Formula  Space group  Case  Functional  Result  lab value
KNaAl2Sb8  #31  temperature: 600, carriers: electrons, doping: 19  r2SCAN's bands with HSE06's correction to the gap (with spin-orbit coupling)  calculated band gap including spin-orbit coupling 0.63 eV  -
BeSe  P63mc  -  Boltzmann equation in r2SCAN+rVV10  proportion of κL due to wave-like phonon tunnelling at 300 K (Boltzmann equation, r2SCAN) 0.12 %; max/min LTC anisotropy at 300 K (DFT-r2SCAN + BTE) 1.27; r2SCAN BTE phonon thermal conductivity κph in the direction of poorest heat conduction at 300 K 66.05 W/m-K; mean fractional phonon linewidth at T = 300 K from r²SCAN Boltzmann transport calculations 0.18 %; direction-averaged lattice thermal conductivity κL at 300 K from dispersion-corrected r2SCAN 78.1 W/m-K  -
Zn2W3O8  #186  temperature: 300  Boltzmann equation in PET-MAD, on a structure that the potential relaxed and DFT didn't  ratio of coherences' conductivity κC to total lattice thermal conductivity at 300 K (Boltzmann equation, machine-learned force field) 2.00 %; relative weight of the four-phonon channel in the scattering of phonons that carry heat, from MLIP-based Boltzmann transport at 300 K 4.0 %; cutoff MFP giving half of the total lattice thermal conductivity at 300 K by the BTE with a machine-learned force field 77.7 nm; lattice thermal conductivity along the a axis at 300 K from the Boltzmann transport equation with a machine learning interatomic potential 14.82 W/m-K; κL along b at 300 K (BTE, MLIP) 14.82 W/m-K; κL along c at 300 K (MLIP-BTE) 7.52 W/m-K  -
NiS  #198  -  r2SCAN, quasi-harmonic to first order  mean linear thermal expansion coefficient at 300 K from r2SCAN 9.6 10⁻⁶/K; r2SCAN average linear TEC in the range 300–1000 K 10.5 10⁻⁶/K; thermodynamic Gruneisen parameter γth at T = 300 K from the r2SCAN meta-GGA 0.92; αV BT (300 K, r²SCAN) 2.28 MPa/K  NiS (R3m): linear thermal expansion coefficient = 14.5 10⁻⁶/K (295 K)
ThCu2P2  #164  -  LAK  density ρ 7.45 g/cm^3; energy relative to competing phases -80 meV/atom  -
HgZnSeS  #24  -  DD-r2SCANH with spin-orbit coupling  excess of the smallest direct bandgap over the fundamental bandgap at the DD-r2SCANH level 0.00 eV  -
(133) RbVCl6 surface  #15  -  r2SCAN+rVV10  surface energy γ 0.19 J m⁻²  -
MnTe  #129  -  r2SCAN+rVV10  largest local moment 4.19 μB; μ_0M_s 0.00 T; E(lowest non-FM order) − E(FM) -340 meV per magnetic atom  MnTe (NiAs type, P63/mmc): ordered moment = 5 μB (for Mn)
ZnGa2SiAs4  #121  -  r2SCANh  magnetization M 0.00 μ_B/atom  -
NiCd  #123  -  r2SCAN meta-GGA  shear modulus of elasticity 49 GPa; Young's modulus 130 GPa  -
LiBaInS3  #63  -  vdW-DF3-opt2  volume 22.0 Å^3/atom  -
Sr3Cu2O5  #71  -  r2SCAN+U  largest local moment 0.54 μB; μ_0M_s 0.00 T; E(lowest non-FM order) − E(FM) -143 meV per magnetic atom  -
Pa3Tc2RhSn3  #189  -  r2SCAN meta-GGA  density ρ 11.80 g/cm^3; energy relative to competing phases 14 meV/atom; atomisation energy per atom 5.72 eV per atom; electronic DOS g(EF) 0.57 per eV per atom  -
ScTiB4  P6/mmm  -  phonons alone in PBEsol, at 300 K  electron mean free path at 300 K 18.4 nm  -
SrLaRh2O6  #31  -  r2SCAN meta-GGA  calculated electronic band gap 0.00 eV  -
(211) CuZnS2 surface  #122  -  r2SCAN meta-GGA  surface energy γ 0.61 J m⁻²  -